Task: estimate the DFT (PBE) result for PdIrAl4 (P4/mmm).
Answer: atomic volume 17.5 Å^3/atom

Task: estimate the DFT (PBEsol) result for the Ti-Zn compound TiZn (Pm-3m) (P = 9 GPa).
Answer: atomic volume 14.0 Å^3/atom

Q: What does DFT (PBEsol) give for rhenium molybdenum oxide (ReMoO6) (P4/mmm) (P = 2.5 GPa)?
A: The atomic volume is 13.2 Å^3/atom.

Q: What does PET-MAD-S 1.6 (machine-learned potential) give for HfSSe (R3m)?
A: The atomic volume is 24.5 Å^3/atom.

Task: estimate the DFT (r2SCAN) result for scandium aluminum nitride (ScAlN2) (P3m1) (ε_biax = -3% in the (0001) plane).
Answer: atomic volume 12.0 Å^3/atom

Q: What does PET-OMAD-S (machine-learned potential) give for tungsten molybdenum nitride (WMo7N8) (P3m1) (ε_biax = -3% in the (0001) plane)?
A: The atomic volume is 9.5 Å^3/atom.

Q: What does DFT (PBEsol) give for GeSi3 (P-4m2)?
A: The atomic volume is 20.6 Å^3/atom.

Q: What does DFT (PBEsol) give for Li2Mg2NP (R3m)?
A: The atomic volume is 13.8 Å^3/atom.

Q: What does MACE-MPA-0 (machine-learned potential) give for Lu2CoZrO6 (Fm-3m)?
A: The atomic volume is 12.0 Å^3/atom.

Task: estimate the DFT (PBEsol) result for the Co-Au-Zn compound CoAuZn2 (P4/mmm).
Answer: atomic volume 13.3 Å^3/atom

Task: estimate the PBE+D4 result for 3C-silicon carbide.
Answer: atomic volume 10.3 Å^3/atom
Measurements on it find a volume of 10.35 Å³/atom (diffraction).

Q: What does PBE+D3(BJ) give for WTiS3Se (P3m1)?
A: The atomic volume is 18.4 Å^3/atom.

Task: estimate the PET-OMat-S (machine-learned potential) result for cesium copper iodide (CsCu2I3) (Cmcm) (ε_biax = +2.25% in the (010) plane).
Answer: atomic volume 38.3 Å^3/atom
Experimentally, unstrained CsCu2I3 (Cmcm) has a volume of 34.94 Å³/atom (diffraction).

Task: estimate the rigid-ion Morse (force field) result for barium titanium tin oxide (Ba2TiSnO6) (P4mm) (remark: doubtful).
Answer: atomic volume 13.4 Å^3/atom

Task: estimate the SevenNet-l3i5 (machine-learned potential) result for indium gallium aluminum nitride (In2Ga3AlN6) (Cm) (ε_biax = -1.5% in the (001) plane).
Answer: atomic volume 12.7 Å^3/atom

Q: What does BLYP give for CuPt-ordered InGaSb2 (R3m)?
A: The atomic volume is 35.7 Å^3/atom.

Q: What does DFT (PBEsol) give for the Co-Ni-Al compound CoNiAl2 (P4/mmm) (P = 1.5 GPa)?
A: The atomic volume is 11.4 Å^3/atom.

Task: estimate the DFT (PBE) result for In4Ga2P5As (Pm) (ε_biax = -2% in the (100) plane).
Answer: atomic volume 24.4 Å^3/atom

Task: estimate the DFT (PBEsol) result for V2SeS (P-6m2).
Answer: atomic volume 13.9 Å^3/atom

Q: What does WC give for PbRuPAs (P3m1)?
A: The atomic volume is 23.0 Å^3/atom.

Task: estimate the TPSS result for wurtzite InP (P63mc).
Answer: atomic volume 26.3 Å^3/atom
Experimentally, InP (F-43m) has a volume of 25.03 Å³/atom (diffraction).

Task: estimate the PET-OMat-S (machine-learned potential) result for iron monoantimonide (FeSb) (Cmcm) (ε_biax = +1% in the (001) plane).
Answer: atomic volume 17.8 Å^3/atom

Task: estimate the DFT (r2SCAN) result for AlNi (R-3m) (+3% biaxial strain in the (0001) plane).
Answer: atomic volume 12.7 Å^3/atom
As measured, unstrained AlNi (Pm-3m) has a volume of 11.96 Å³/atom (diffraction).

Task: estimate the DFT (r2SCAN) result for Ba2H3NO6 (P-62m) ([0001] axis strained uniaxially by +1%).
Answer: atomic volume 13.3 Å^3/atom
Experiment gives unstrained Ba2H3NO6 (P-62m) a volume of 13.09 Å³/atom (150 K, diffraction).

Q: What does PET-OMat-S (machine-learned potential) give for EuGeN2 (P3m1)?
A: The atomic volume is 16.3 Å^3/atom.

Q: What does PET-OMAD-S (machine-learned potential) give for Co2HfSi2 (I4/mmm) (+1.6% uniaxial strain along [001])?
A: The atomic volume is 13.1 Å^3/atom.

Q: What does MACE-MPA-0 (machine-learned potential) give for titanium aluminum oxide (TiAl3O6) (R3) (ε_biax = +0.75% in the (0001) plane)?
A: The atomic volume is 9.3 Å^3/atom.

Q: What does DFT (r2SCAN) give for LaSi2TaO8 (I-4m2) (P = 2.5 GPa)?
A: The atomic volume is 11.7 Å^3/atom.

Q: What does DFT (PBE) give for sodium gold sulfide (NaAu3S2) (C2/m)?
A: The atomic volume is 24.8 Å^3/atom.

Q: What does SevenNet-l3i5 (machine-learned potential) give for BaHF (F-43m)?
A: The atomic volume is 20.2 Å^3/atom.

Task: estimate the AM05 result for zirconium silicate (ZrSiO4) (Cmmm).
Answer: atomic volume 10.3 Å^3/atom
When ZrSiO4 (I41/amd) is measured, the volume is 10.90 Å³/atom (diffraction).

Q: What does DFT (PBE) give for strontium zirconium niobium oxide (Sr2ZrNbO6) (P4/mmm) (P = 16 GPa)?
A: The atomic volume is 12.9 Å^3/atom.